Simulation summary

* ScGaO3 [R3c]: PET-OMAD-S (machine-learned potential) compression modulus 185 GPa
* diamond-cubic Ge: r²SCAN compression modulus 73 GPa; vs lab value: bulk modulus 77.2 GPa
* intermetallic NbMo [Pm3̄m, #221]: GGA-PBEsol compression modulus 234 GPa
* gallium antimonide (GaSb) [I4̄m2, #119]: PET-MAD-S 1.6 (machine-learned potential) compression modulus 59 GPa; vs lab value: GaSb (F-43m): bulk modulus 56.5 GPa
* manganese iron boride (MnFeB₂) [P2₁/m, #11]: MACE-MPA-0 (machine-learned potential) compression modulus 226 GPa
* intermetallic TiTaRu₂ [Fm3̄m, #225]: GGA-PBEsol compression modulus 255 GPa
* Be12Zr [I4/mmm]: PET-OMAD-S (machine-learned potential) compression modulus 119 GPa
* C₂GeSi [P6₃mc, #186]: PET-MAD-S 1.6 (machine-learned potential) compression modulus 197 GPa
* CNY₂ [R3̄m, #166]: GGA-PBE compression modulus 138 GPa
* corundum-type Ga₂O₃: GGA-PBE compression modulus 200 GPa; vs lab value: bulk modulus 220 GPa (powder, synchrotron X-ray diffraction in a diamond-anvil cell)
* intermetallic In₃GaBi₄ [P4̄3m, #215]: PET-OMat-S (machine-learned potential) compression modulus 31 GPa
* Ni₂SSe [P4mm, #99]: rev-vdW-DF2 compression modulus 37 GPa
* C₇Ge₅ [Pmm2, #25]: PET-OMAD-S (machine-learned potential) compression modulus 182 GPa
* zirconium niobium tin telluride (Zr₂NbSnTe₈) [P2/m, #10]: MACE-MPA-0 (machine-learned potential) (remark: doubtful: it relaxed to a cell whose proportions differ from the given one's by over 8%) compression modulus 13 GPa
* Al₄As₂PSb [P3m1, #156]: r²SCAN compression modulus 72 GPa
* AuCu3-type YTl3 [Pm-3m]: GGA-PBEsol compression modulus 56 GPa
* Pb3GeSe4 [P4/mmm]: SevenNet-0 (machine-learned potential) compression modulus 44 GPa
* ClMgN₃Zr₂ [P4/mmm, #123]: AM05 compression modulus 164 GPa
* AsBi₃Ga₂In₂ [R3m, #160]: MACE-MPA-0+D3(BJ) (machine-learned potential) compression modulus 49 GPa
* SnTe [Pnma]: rVV10 compression modulus 24 GPa; vs lab value: SnTe (cubic, Fm-3m): bulk modulus 43.5 GPa (300 K)
* fcc Cu: r²SCAN compression modulus 164 GPa; vs lab value: bulk modulus 140 GPa (cold-drawn)
* lithium silver chloride (Li₄AgCl₅) [Immm, #71]: PET-OMat-S (machine-learned potential) compression modulus 33 GPa
* alpha-Sn: LAK compression modulus 36 GPa; vs lab value: bulk modulus 42.5 GPa (semiconducting form)
* L12 Pt3In [Pm-3m]: SevenNet-l3i5 (machine-learned potential) compression modulus 195 GPa